We ran rev-vdW-DF2 on the (010) surface of monoclinic NbTe2 [C2/m] (3.6 Å film) (remark: doubtful: it includes the strain energy of another functional's geometry) and found that its E_surf is 0.57 J/m².
We ran DFT-PBE on the (110) surface of zinc-blende SiGe [F-43m] (11.9 Å film, hydrogen-capped) and found that its ionization energy is 4.51 eV.
We ran DFT-PBEsol on TiZrO₄ (titanium zirconium oxide) [P4/nbm, no. 125] and found that its average volume per atom is 10.4 Å³ per atom.
Measurements on Sb2SeTe2 (alloy, R-3m) find a band gap of 0.24 eV (300 K, infrared transmission). We ran rev-vdW-DF2 on Sb₂SeTe₂ [R3m, no. 160] and found that its calculated widest DOS gap near the Fermi level E_F is 0.236 eV and its calculated occupied-unoccupied gap is 0.236 eV.
When a two-dimensional (2D) nanosheet of Ga₈TeSe₃S₄ is calculated with DFT (r2SCAN) (remark: doubtful), the conduction band minimum below the vacuum level is 3.71 eV.
We ran DFT-PBE on Sb substituting for Sn in Nb6InSn [Pm-3] (1 in 4) and found that its lattice constant a is 5.316 Å, its average of the 12 shortest interatomic distances from the doping site is 2.955 Å and its ΔV/V (per-atom volumes) is -0.114 %.
When a vanadium substitutional on Cd (next to 3 Se and 1 Te) in Cd₂SeTe [R3m, no. 160] (on 1 of 14 sublattice sites) is calculated with DFT-PBE (remark: doubtful: the moment doesn't fit the electron count, so bands are partly filled on this k-mesh), the total magnetization of the cell is 2.75 μ_B and the max. atomic spin moment m_s is 2.794 μ_B.
When the (0001) surface of CaMg₂Sb₂ (calcium magnesium antimonide) [P3̄m1, no. 164] (7.5 Å thick film) is calculated with DFT-PBE (remark: doubtful: it includes the strain energy of another functional's geometry), the E_surf is 0.61 J/m².
We ran PBE+D3(BJ) on an As substitutional on Te (AsTe) in NbMoSe₂Te₂ [P6̄m2, no. 187] (on 1 of 8 sublattice sites) (remark: doubtful: the average over energy may be far from the value at the Fermi level itself, and can even change the other way) and found that its near-Fermi-level density of states (DOS, window half-width ≈ 0.4 eV) is 0.513 states/eV per atom.
We ran DFT-PBE on HfZrTiN₃ (hafnium zirconium titanium nitride) [C2, no. 5] and found that its near-Fermi-level density of states (DOS, window half-width ≈ 0.4 eV) is 0.379 states/eV per atom.
We ran DFT-PBE on a (111)-oriented film of Co (thickness ≈ 8 Å, Rh substituted for the outermost Co) (remark: doubtful) and found that its work function φ is 5.18 eV.
When the Ni-Ir compound NiIr [P4/mmm, no. 123] is calculated with MACE-MPA-0 (machine-learned potential), the average volume per atom is 12.8 Å³ per atom.
When Al₈AsP₇ [P3m1, no. 156] is calculated with DFT-PBEsol, the electron effective mass is 0.32 mₑ.
We ran vdW-DF2 on the TaSTe(0 0 1) surface [I4̄m2, no. 119] (5.2 Å thick film) (remark: doubtful: it includes the strain energy of another functional's geometry) and found that its E_surf is 0.21 J/m².
We ran DFT-PBEsol on B substituting for C (site 6 of 8) in HfSiC2 [P1] (1 in 16) and found that its energy of substitution is 1.24 eV.
We ran DFT (r2SCAN) on the (1 0 0) surface of BaNiS₂ (barium nickel sulfide) [P4/nmm, no. 129] (6.6 Å thick film) and found that its work function φ is 3.95 eV.
We ran PBE+D3(BJ) on the (11-20) surface of In2PAs [R3m] (6.3 Å film) (remark: doubtful: it includes the strain energy of another functional's geometry) and found that its E_surf is 0.77 J/m².
When Ba₄Zr₂HfTiO₁₂ [I4mm, no. 107] is calculated with rSCAN, the ΔE_mix vs. P4mm Ba₂ZrTiO₆ and P4mm Ba₂ZrHfO₆ is 9.312 meV atom⁻¹.
When In4AsP2Sb [I-42m] is calculated with MACE-MPA-0 (machine-learned potential), the bulk modulus K is 54 GPa.
When the (112̄0) surface of GdAgS₂ (gadolinium silver sulfide) [R3m, no. 160] (8.8 Å thick film) is calculated with DFT-PBE, the magnetic moment per atom is 1.75 μB per atom.
We ran DFT-PBE on the Ga-Al compound Ga₂Al₅ [R3̄m, no. 166] and found that its lattice constant a is 2.871 Å and its unit cell dimension c is 50.03 Å.
We ran DFT-PBE on the (1 1 0) surface of KBiS₂ (potassium bismuth sulfide) [P4/mmm, no. 123] (14.8 Å thick film) (remark: doubtful) and found that its work function φ is 4.23 eV.
We ran EAM (force field) on the (1 1 0) surface of Ta-W-Mo compound TaWMo [Fmm2, no. 42] (3.9 Å thick film) and found that its E_surf is 2.67 J/m².
We ran PBEsol+U on BaSrTiNbO₆ [Pmmm, no. 47] and found that its calculated band-gap energy is 0.00 eV.